First-principles data

compound	space group	system	experiment	method	remark	result
ZrBaO₃	R3̄c, #167	-	ZrBaO3 (Pm-3m): band gap 4.93 eV (powder, diffuse reflectance)	DD-r²SCANH	-	calculated bandgap 5.47 eV
Ta5Co	Cmmm	-	-	HSEsol	-	density of states N(E) averaged over approximately EF ± 0.2 eV 0.534 states/eV per atom; degree of spin polarisation around EF -3.30 %; maximum spin magnetic moment on a single atom 1.772 μB
Cu3AsS4	Pmn21	-0.5% biaxial strain in the (100) plane	-	PBEsol	-	density of states N(E) averaged over approximately EF ± 0.4 eV 0.204 states/eV per atom; strain energy Es 0.419 meV atom⁻¹; ⟨σ∥⟩ (tension positive) -0.766 GPa
SrPd2In	R-3m	-	-	r2SCAN	-	phonon-induced electrical resistivity parallel to the basal plane at 300 K 7.291 micro-ohm cm; c-axis electron-phonon resistivity at 300 K 28.95 micro-ohm cm; electron-phonon coupling strength λ 0.330; conduction-electron mean free path at 300 K 11.90 nm
LiHgSBr	P3m1	-	-	r2SCAN	-	electron effective mass 0.10 m0
Al₃WTi₂	P2/m, #10	-	-	r²SCAN+SOC	-	density of states N(E) averaged over approximately EF ± 0.4 eV 0.580 states/eV per atom
MoNb₂Ta₃	Cmmm, #65	-	-	PBEsol	-	enthalpy of formation -0.07 eV/atom
Bi₂Mn₂Sr	I4/mmm, #139	at 0.5 GPa	-	r²SCAN+rVV10	-	average volume per atom 27.5 Å³ per atom
K₂SbO₃F	I4mm, #107	-	-	HSE06	doubtful	calculated lowest direct bandgap 3.425 eV
TaWMoC3	R3	-	-	HSE12s	-	density of states N(E) averaged over approximately EF ± 0.2 eV 0.391 states/eV per atom
Co2N	Pnnm	+5.4% shear strain between [010] and [100]	-	HSE06	-	density of states N(E) averaged over approximately EF ± 0.2 eV 0.419 states/eV per atom; strain energy Es 13.05 meV atom⁻¹; shearing stress 8.951 GPa
2H delafossite AlAgO₂	-	-	-	PET-OMat-S+D3(BJ) (machine-learned potential)	-	mean phonon thermal conductivity κph at a temperature of 300 K 43.35 W/(m K); κL perpendicular to c at 300 K 47.05 W/(m K); lattice thermal conductivity in the c direction at 300 K 35.96 W/(m K); orientation-averaged phonon thermal conductivity at 300 K for isotopically pure material 44.00 W/(m K)
L12 FePt3	Pm-3m	-0.8% biaxial strain in the (001) plane	-	HSE06	not the ground state	calculated bandgap 0.00 eV
SrCaHf2O6	Pmc21	-	-	PBEsol	-	Debye temperature from elastic wave velocities 501.2 K
SiP	P-3m1	-	SiP (Cmc21): band gap 1.71 eV	HSE12	-	calculated bandgap 0.99 eV
ordered Cd₀.₅Hg₀.₂₅Zn₀.₂₅S	R3m, #160	+3% strain along [11̄00], no Poisson relaxation	-	PET-OMat-S (machine-learned potential)	-	lowest optical phonon frequency at Γ (imaginary shown as negative) 27.61 cm-1